Task: estimate the r²SCAN result for HfWN2 (Pnma).
Answer: crystal density 14.89 g/cm3, decomposition energy ΔE_d (compound minus competing phases) 147 meV atom⁻¹, energy of cohesion 7.13 eV/atom and electronic DOS g(E_F) 0.26 per eV per atom

Q: What does PBEsol give for CaO4Ti2 (#63)?
A: The theoretical band-gap energy is 0.00 eV.

Task: estimate the r²SCAN+U result for V6O13 (C2/m) (remark: the magnetic order is undecided).
Answer: largest atomic magnetic moment 0.80 Bohr magnetons, saturation magnetization 0.21 T, unsigned degree of spin polarisation at E_F 100 % and energy gain of the FM state over the most stable alternative spin configuration 1 meV per magnetic atom

Task: estimate the r²SCAN result for Ge7Ni4Ti4(211) surface (#139) (spin-unpolarized).
Answer: surface formation energy 1.51 J m-2

Q: What does r²SCAN+rVV10 give for the (11-20) surface of Cd3Te2S (P3m1)?
A: The E_vac − E_VBM is 5.65 eV.

Task: estimate the HSE06 result for AgRb2Se4V (#70).
Answer: theoretical band-gap energy 1.97 eV

Q: What does r²SCAN give for Ca3O4Sr (#221)?
A: The crystal density is 3.83 g/cm3, the decomposition energy ΔE_d (compound minus competing phases) is 45 meV atom⁻¹ and the energy of cohesion is 5.54 eV/atom.

Q: What does r²SCAN give for La5Sn3 (#193) (spin-unpolarized)?
A: The crystal density is 6.29 g/cm3, the energy of cohesion is 4.50 eV/atom and the electronic DOS g(E_F) is 0.936 per eV per atom.

Q: What does AFQMC on cohesion (against r²SCAN+rVV10) give for Mg2P2Zn (#156)?
A: The AFQMC correction to E_coh is -0.17 eV/atom.

Task: estimate the r²SCAN result for GeRhTa(210) surface (#62).
Answer: surface formation energy 1.99 J m-2

Task: estimate the PBEsol+DMFT at 600 K with J = 0.85 eV and a fixed double counting result for AlFe5Mn2 (#123) (j: 0.85, double counting: fixed, bands: pbesol, kelvin: 600).
Answer: magnetic-ion contribution to the states at the poorer edge of the DMFT gap (0 if there is no gap or a wide band sets it) 0.00 %

Q: What does r²SCAN give for BiLi3Pd4 (#51)?
A: The enthalpy of formation is -0.43 eV/atom.

Task: estimate the r²SCAN result for Ir12Si7Y2 (#147).
Answer: net magnetic moment μ 0.00 μB/atom

Task: estimate the r²SCAN result for CFO3RbSr (#187).
Answer: crystal density 3.60 g/cm3, decomposition energy ΔE_d (compound minus competing phases) -9 meV atom⁻¹ and energy of cohesion 5.40 eV/atom

Q: What does r²SCAN+rVV10 give for α-HIO3?
A: The bulk elastic modulus is 29 GPa.

Q: What does r²SCAN give for Na3Sn (#139)?
A: The crystal density is 2.82 g/cm3, the decomposition energy ΔE_d (compound minus competing phases) is 36 meV atom⁻¹, the energy of cohesion is 1.81 eV/atom and the electronic DOS g(E_F) is 0.33 per eV per atom.

Task: estimate the r²SCAN result for Mo2V7W2(11-2) surface (#12).
Answer: surface formation energy 3.11 J m-2

Q: What does r²SCAN give for FeGdSi (#129)?
A: The enthalpy of formation is -0.52 eV/atom.

Task: estimate the r²SCAN result for HfN6Ti5 (#12).
Answer: net magnetic moment μ 0.00 μB/atom

Task: estimate the r²SCANh result for MnO6SnSr2 (#225).
Answer: theoretical band-gap energy 2.03 eV

Q: What does r²SCAN give for C5NbTi5 (#8)?
A: The volume is 11.3 Å³ per atom.

Task: estimate the r²SCAN+U result for Cu3O6Sc (#65).
Answer: enthalpy of formation -1.35 eV/atom

Q: What does r²SCAN give for Li3BN2 (P42/mnm)?
A: The volume is 9.3 Å³ per atom.
Measurements on it find a volume of 9.45 Å³/atom (diffraction).

Q: What does r²SCAN+DMFT on the frontier bands at 600 K, paramagnetic give for LiP2Se6V (#5) (bands: r2scan, kelvin: 600)?
A: The single-axis long-lived local moment of the paramagnetic phase with the frontier bands treated in DMFT is 2 Bohr magnetons.